DFT results

- rhombohedral sodium azide: the RPA on formation and cohesion (on PBE's orbitals) formation energy by the RPA 0.04 eV per atom, cohesive energy by the RPA 3.82 eV per atom; vs measured: formation enthalpy 5.1 kcal/mol
- L21 GaNi2Sc: r2SCAN density 7.18 g/cm³, energy above competing phases 17 meV/atom, cohesive energy 4.60 eV/atom, states at Fermi level 0.57 per eV per atom
- Ir3Ca2Si [R-3m]: r2SCAN magnetic moment 0.00 μB per atom
- B1 zinc oxide: r2SCAN density 6.96 g/cm³, energy above competing phases 103 meV/atom, cohesive energy 3.69 eV/atom; vs measured: density 6.91 g/cm³ (rock salt); ZnO (P63mc): cohesive energy 3.78 eV per atom (heats of formation)
- RhKGe [Pnma], (101)-oriented surface: r2SCAN work function 2.57 eV
- defect chalcopyrite zinc thiogallate [I-4]: r2SCAN density 3.77 g/cm³, energy above competing phases -30 meV/atom, cohesive energy 3.60 eV/atom; vs measured: density 3.8 g/cm³ (defect chalcopyrite, structure assignment uncertain)
- FeBrCl [P2221]: r2SCAN calculated least direct gap 0.84 eV
- NaLaSiSe4 [P21]: HSE06 calculated band gap 3.04 eV
- neodymium oxytelluride (Nd2O2Te) [I4/mmm]: r2SCAN volume 21.4 Å³ per atom; vs measured: volume 20.75 Å³/atom (diffraction)
- Al4ScTb [R-3m]: r2SCAN formation energy -0.55 eV per atom
- ReW3GeAs5 [Cm], (100)-oriented surface: PET-MAD, on a structure that it relaxed and DFT didn't adsorption energy of H by a learned potential, which relaxed the structure -0.24 eV, adsorption energy of S by a learned potential, which relaxed the structure -1.24 eV, adsorption energy of H less that of S by a learned potential, which relaxed the structure 0.99 eV
- Zn2GeS4 [I-4]: HSE06 calculated band gap 3.15 eV
- Ni2Sb [Pnma]: r2SCAN volume 13.9 Å³ per atom
- Fe2ThSi2 [I4/mmm], (001)-oriented surface: PET-MAD (on structures that it relaxed, not DFT) barrier to splitting gaseous NH3 by a learned potential, which relaxed the structures 0.00 eV, barrier to splitting adsorbed NH3 by a learned potential, which relaxed the structures 0.86 eV
- Fe Σ5(210) GB with Sn: VASP (PBEsol) segregation energy -0.845 eV per solute, segregation energy of the least bound solute -0.845 eV, boundary expansion 1.32 Å
- 3-fold coordinated vacancy in 6-nm-thick HfO2 on 3-nm-thick SiO2: our DFT code (r²SCAN, Freysoldt) binding energy 0.000 eV, memory window 4.50 V, log10 of the retention time in s 6.22, log10 of the erase time in s -0.453
- tetragonal potassium azide, (112)-oriented surface: r²SCAN+rVV10 ionization energy 4.94 eV
- ThCuSb2 [P4/nmm]: PBEsol formation energy -0.61 eV per atom
- model 781414 of the silicon (001) surface with an extra 1 C, 3 O and 2 H: our DFT code (PBEsol) energy from the start -0.86 eV
- CdBi2O4 [R-3m]: HSE06+D3 calculated least direct gap 3.55 eV, density 8.07 g/cm³, energy above competing phases 175 meV/atom
- CaRa2F6 [P-3]: r²SCAN+rVV10 density 6.54 g/cm³, energy above competing phases 18 meV/atom, cohesive energy 5.36 eV/atom
- Ru (substrate)/Co2/Pt1 (cap) strained by +0.5%: Quantum ESPRESSO (ultrasoft) work function 5.43 eV
- ATS-type GeO2 at 305 K and 8 bar, CF4 alone: VASP (rev-vdW-DF2) barrier through the crystal 2.53 RT
- Be4P6N12S [I-43m], (100) surface: r2SCAN ionization energy 6.49 eV